{"compound": "CoNi2Si6", "space_group": "I4/mmm", "system": "(100) surface, 3.8 Å film", "method": "r²SCAN", "electron work function [eV]": 4.57}
{"compound": "Fe3CoPdNi", "space_group": "Amm2", "system": "Pt_Pd, with 16.7% platinum", "method": "r²SCAN", "remark": "doubtful: it relaxed to a cell whose proportions differ from the given one's by over 8%", "density of states within about 0.4 eV of the Fermi energy [states/eV per atom]": 0.748, "spin polarisation of the electronic states near the Fermi level [%]": -66.41, "total magnetization of the cell [Bohr magnetons]": 71.41, "maximum spin magnetic moment on a single atom [Bohr magnetons]": 3.167}
{"compound": "(100) SnSi3 surface", "space_group": "Pmma", "system": "7.9-Å-thick slab passivated with hydrogen", "method": "GGA-PBEsol", "centre-to-centre vertical distance between the film's highest and lowest atoms other than hydrogen [angstrom]": 6.421, "minimum interatomic distance excluding H atoms [angstrom]": 2.351}
{"compound": "SnPtS2Se2", "space_group": "C2/m", "system": "sheet, 1 layer", "method": "HSE06@PBE", "theoretical energy gap [eV]": 1.45}
{"compound": "HfZr5N6O3", "space_group": "Cm", "method": "HSE06@PBE", "theoretical energy gap [eV]": 2.96}
{"compound": "IrCoAl2", "space_group": "Fm-3m", "method": "r²SCAN", "density of states within about 0.2 eV of the Fermi energy [states/eV per atom]": 0.358, "mean magnitude of the group velocity on the Fermi surface [10⁵ m/s]": 3.427}
{"compound": "NaLiO8Cl2", "space_group": "Amm2", "method": "SevenNet-0 (machine-learned potential)", "ΔEf [eV per atom]": -0.58}
{"compound": "In (indium metal)", "system": "(001) slab, thickness ~13 Å, Ag replacing the outermost In atoms", "method": "GGA-PBEsol", "remark": "doubtful", "density of states within about 0.2 eV of the Fermi energy [states/eV per atom]": 0.348}
{"compound": "(110) Heusler VMn2Al surface", "space_group": "Fm-3m", "system": "d_slab = 4.1 Å", "method": "r2SCAN+rVV10", "remark": "doubtful", "magnetic moment per atom [μB per atom]": 0.94}
{"compound": "Bi2Te3", "space_group": "R-3m", "system": "sheet, 2 layers", "method": "PBE+D3(BJ)", "cleavage energy Ecl [J m⁻²]": 0.45}
{"compound": "Mo4S2Se3Te3", "space_group": "P3m1", "method": "rVV10", "theoretical E_gap (HOMO-LUMO) [eV]": 0.000}
{"compound": "Li4NH (lithium nitride hydride)", "space_group": "I41/a", "system": "(001) slab, d_slab = 7.4 Å", "method": "r²SCAN", "slab thickness between the outermost nuclei [angstrom]": 6.637, "shortest interatomic distance d_min [angstrom]": 1.852}
{"compound": "(001) α-strontium disilicide surface", "system": "d_slab = 8.1 Å", "method": "LAK", "remark": "doubtful: it includes the strain energy of another functional's geometry", "specific surface energy [J m⁻²]": 0.90}
{"compound": "SrAg4Sb2", "space_group": "R-3m", "method": "GGA-PBEsol", "density of states within about 0.2 eV of the Fermi energy [states/eV per atom]": 0.174}
{"compound": "CeTe", "space_group": "Fm-3m", "system": "(001) surface, 6.2 Å film", "method": "GGA-PBEsol", "specific surface energy [J m⁻²]": 0.48}
{"compound": "Ge3Si3N8", "space_group": "P-6", "system": "Ga_Ge, 1-in-6 replacement", "method": "GGA-PBEsol", "remark": "doubtful: the moment doesn't fit the electron count, so bands are partly filled on this k-mesh", "total magnetization of the cell [Bohr magnetons]": 0.536, "maximum spin magnetic moment on a single atom [Bohr magnetons]": 0.132}
{"compound": "Th2Al", "system": "(101) film, about 11 Å thick, with La for the outermost Th", "method": "optB86b-vdW", "density of states within about 0.2 eV of the Fermi energy [states/eV per atom]": 1.235}
{"compound": "WMoN2", "space_group": "P3m1", "system": "neutral V_W (site 1 of 2), 32-atom host supercell", "method": "r²SCAN", "density of states within about 0.4 eV of the Fermi energy [states/eV per atom]": 0.330}
{"compound": "Al4InGaSe6", "system": "free-standing 2D crystal", "method": "PBE+D3(BJ)", "theoretical energy gap [eV]": 1.96}
{"compound": "NbMoSi4", "space_group": "Cmmm", "method": "PET-MAD-S 1.6 (machine-learned potential)", "volume per atom [Å3/atom]": 13.9}
{"compound": "TiNbO4", "space_group": "I-4m2", "system": "(100) surface, 7.8 Å film", "method": "GGA-PBEsol", "electron work function [eV]": 3.87}
{"compound": "(10-10) LiBaBi surface", "space_group": "P-62m", "system": "d_slab = 21.8 Å", "method": "HSE06@PBE", "electron affinity (EA) [eV]": 1.97}
{"compound": "θ-CuGa2", "space_group": "P4/mmm", "system": "Al substituting for Ga, 25% Al", "method": "r²SCAN", "density of states within about 0.4 eV of the Fermi energy [states/eV per atom]": 0.229}
{"compound": "Zr10CuAuSn6", "space_group": "P-31m", "method": "GGA-PBEsol", "density of states within about 0.4 eV of the Fermi energy [states/eV per atom]": 0.785}
{"compound": "Ag (metallic silver)", "system": "(111) slab, d_slab = 14.0 Å", "method": "r²SCAN", "density of states within about 0.2 eV of the Fermi energy [states/eV per atom]": 0.266}
{"compound": "tetradymite-type Sb2SeTe2", "system": "free-standing 2D crystal, N = 2 layers", "method": "PBE+D3(BJ)", "average nearest-neighbour interatomic distance [angstrom]": 2.977, "thickness between the outermost atoms [angstrom]": 16.90, "average spacing between adjacent layers [angstrom]": 9.841}
{"compound": "fluorite-type titanium(II) hydride", "method": "GGA-PBEsol", "remark": "doubtful: it includes the strain energy of another functional's geometry", "ΔEf [eV per atom]": -0.59, "measured": "formation enthalpy -140 kJ/mol"}
{"compound": "Mn2FeNi", "space_group": "P4/mmm", "method": "MACE-MPA-0 (machine-learned potential)", "second-order elastic constant C44 [GPa]": 128.9, "Poisson's ratio (Hill)": 0.293, "polycrystalline longitudinal sound velocity [km s⁻¹]": 5.391, "polycrystalline shear wave velocity [km s⁻¹]": 2.916, "Debye temperature from elastic wave velocities [K]": 422.3}
{"compound": "(010) SnSi2Ge3 surface", "space_group": "Imm2", "system": "18.2-Å-thick slab passivated with hydrogen", "method": "PET-OMAD-S (machine-learned potential)", "E_surf with the bulk solid and H2 molecules as reference states [J m⁻²]": 0.227}
{"compound": "CuCrSe2 (copper chromium diselenide)", "space_group": "R3m", "system": "(11-20) slab, d_slab = 7.4 Å", "method": "GGA-PBEsol", "theoretical energy gap [eV]": 0.00}
{"compound": "B1 strontium monoxide", "method": "rigid-ion Morse (force field)", "volume per atom [Å3/atom]": 17.0, "measured": "volume 14.99 Å³/atom (diffraction)"}
{"compound": "Si7Ge5N16", "space_group": "P1", "system": "Al_Ge (site 1 of 5), 1-in-5 replacement", "method": "GGA-PBEsol", "lattice parameter a [angstrom]": 5.744, "length of lattice vector b [angstrom]": 7.957, "lattice constant c [angstrom]": 8.003, "average of the 4 shortest interatomic distances from the doping site [angstrom]": 1.859, "relative variation of the volume per atom [%]": 0.248}